Cs3Cu20Te13 (Fm-3): calculated and measured properties

Volume: expt.: 22.31 Å³/atom (293 K, diffraction) | calculated: r2SCAN 22.64 Å³/atom